When OsNi5 intermetallic (space group #65) is calculated with DFT-HSE06, the G_VRH is 108.7 GPa, the modulus of elasticity (Hill average) is 283.9 GPa, the νH is 0.306, the polycrystalline longitudinal elastic wave velocity vl is 5.660 km s⁻¹, the aggregate shear-wave velocity VS is 2.991 km s⁻¹ and the ΘD (elastic) is 447.3 K.
When NaSnH (space group P21/m) is calculated with PET-MAD-S 1.6 (machine-learned potential), the G_VRH is 12.31 GPa, the modulus of elasticity (Hill average) is 30.86 GPa, the νH is 0.254, the polycrystalline longitudinal elastic wave velocity vl is 3.186 km s⁻¹, the aggregate shear-wave velocity VS is 1.831 km s⁻¹ and the ΘD (elastic) is 217.7 K.
When CuLiMgS4Sn (space group #82) is calculated with MACE-MPA-0 (machine-learned potential), the G_VRH is 20.06 GPa, the modulus of elasticity (Hill average) is 52.74 GPa, the highest Γ-point phonon frequency of the simulation cell is 371.8 cm^-1, the formation energy referenced to the I-42m phases of MgCu2SnS4 and MgLi2SnS4 is 5.695 meV atom⁻¹, the νH is 0.315 and the polycrystalline longitudinal elastic wave velocity vl is 4.765 km s⁻¹.
We ran PET-OMAD-S (machine-learned potential) on AlInMgS3Se (space group #1) and found that its G_VRH is 16.96 GPa, its modulus of elasticity (Hill average) is 43.75 GPa, its highest Γ-point phonon frequency of the simulation cell is 436.7 cm^-1, its formation energy referenced to the I-4 phases of MgInAlSe4 and MgInAlS4 is 2.528 meV atom⁻¹, its νH is 0.289 and its polycrystalline longitudinal elastic wave velocity vl is 4.139 km s⁻¹.
When SrNbSbO6 (space group P312) is calculated with DFT-PBEsol, the G_VRH is 41.50 GPa, the modulus of elasticity (Hill average) is 108.6 GPa, the highest Γ-point phonon frequency of the simulation cell is 698.3 cm^-1, the νH is 0.309, the polycrystalline longitudinal elastic wave velocity vl is 5.433 km s⁻¹ and the aggregate shear-wave velocity VS is 2.859 km s⁻¹.
We ran PET-OMAD-S (machine-learned potential) on Pb5S4Se (space group #139) and found that its G_VRH is 24.45 GPa, its modulus of elasticity (Hill average) is 63.51 GPa, its single-crystal elastic constant C11 is 85.16 GPa, its single-crystal elastic constant C12 is 61.07 GPa, its single-crystal elastic constant C13 is 11.67 GPa and its single-crystal elastic constant C33 is 134.1 GPa.
We ran PET-MAD-S 1.6 (machine-learned potential) on SrMgAg5 (space group I-4m2) and found that its G_VRH is 24.67 GPa, its modulus of elasticity (Hill average) is 65.08 GPa, its single-crystal elastic constant C11 is 94.34 GPa, its single-crystal elastic constant C12 is 53.73 GPa, its single-crystal elastic constant C13 is 32.42 GPa and its single-crystal elastic constant C33 is 112.8 GPa.
We ran MACE-MPA-0 (machine-learned potential) on La2NiCu (space group Amm2) and found that its G_VRH is 13.65 GPa, its modulus of elasticity (Hill average) is 37.18 GPa, its νH is 0.362, its polycrystalline longitudinal elastic wave velocity vl is 3.027 km s⁻¹, its aggregate shear-wave velocity VS is 1.407 km s⁻¹ and its ΘD (elastic) is 163.3 K.
We ran SG4 on lead mercury telluride (PbHg3Te4) (space group #215) and found that its G_VRH is 4.36 GPa, its modulus of elasticity (Hill average) is 12.57 GPa, its single-crystal elastic constant C11 is 42.99 GPa, its single-crystal elastic constant C12 is 32.92 GPa, its single-crystal elastic constant C44 is 3.96 GPa and its νH is 0.442.
When ScAl4P5 (space group I-4) is calculated with GFN1-xTB (tight binding), the G_VRH is 28.67 GPa, the modulus of elasticity (Hill average) is 75.84 GPa, the single-crystal elastic constant C11 is 101.0 GPa, the single-crystal elastic constant C12 is 52.30 GPa, the single-crystal elastic constant C13 is 59.47 GPa and the single-crystal elastic constant C33 is 96.98 GPa.
As measured, CuInSe2 (I-42d) has a shear modulus of 21.81 GPa (polycrystal, 295 K, from pulse-echo speeds of sound) and a Young's modulus of 68.8 GPa (chalcopyrite, ultrasound). We ran DFT-PBEsol on chalcopyrite CuInSe2 and found that its G_VRH is 22.49 GPa, its modulus of elasticity (Hill average) is 60.29 GPa, its single-crystal elastic constant C11 is 80.49 GPa, its single-crystal elastic constant C12 is 53.98 GPa, its single-crystal elastic constant C13 is 54.11 GPa and its single-crystal elastic constant C33 is 81.28 GPa.
When MgLa2Y intermetallic (space group #99) is calculated with MACE-MPA-0 (machine-learned potential), the G_VRH is 17.98 GPa, the modulus of elasticity (Hill average) is 45.47 GPa, the single-crystal elastic constant C11 is 53.82 GPa, the single-crystal elastic constant C12 is 14.33 GPa, the single-crystal elastic constant C13 is 28.86 GPa and the single-crystal elastic constant C33 is 37.89 GPa.
When In4PBiSb2 (space group Amm2) is calculated with PET-MAD-S 1.6 (machine-learned potential), the G_VRH is 20.08 GPa, the modulus of elasticity (Hill average) is 52.29 GPa, the νH is 0.302, the polycrystalline longitudinal elastic wave velocity vl is 3.469 km s⁻¹, the aggregate shear-wave velocity VS is 1.848 km s⁻¹ and the ΘD (elastic) is 191.1 K.
When HgIn2Se2Te2 (space group #5) is calculated with DFT-PBEsol, the G_VRH is 14.33 GPa, the modulus of elasticity (Hill average) is 36.73 GPa, the νH is 0.281, the polycrystalline longitudinal elastic wave velocity vl is 2.721 km s⁻¹ and the aggregate shear-wave velocity VS is 1.501 km s⁻¹.
We ran PET-MAD-S 1.6 (machine-learned potential) on BaMg2Au2 intermetallic (space group #139) and found that its G_VRH is 18.05 GPa, its modulus of elasticity (Hill average) is 48.21 GPa, its single-crystal elastic constant C11 is 67.37 GPa, its single-crystal elastic constant C12 is 38.01 GPa, its single-crystal elastic constant C13 is 41.10 GPa and its single-crystal elastic constant C33 is 63.76 GPa.
We ran PET-OMAD-S (machine-learned potential) on Mg3Cu2Tl intermetallic (space group #123) and found that its G_VRH is 19.83 GPa, its modulus of elasticity (Hill average) is 52.80 GPa, its single-crystal elastic constant C11 is 83.04 GPa, its single-crystal elastic constant C12 is 42.66 GPa, its single-crystal elastic constant C13 is 41.90 GPa and its single-crystal elastic constant C33 is 59.29 GPa.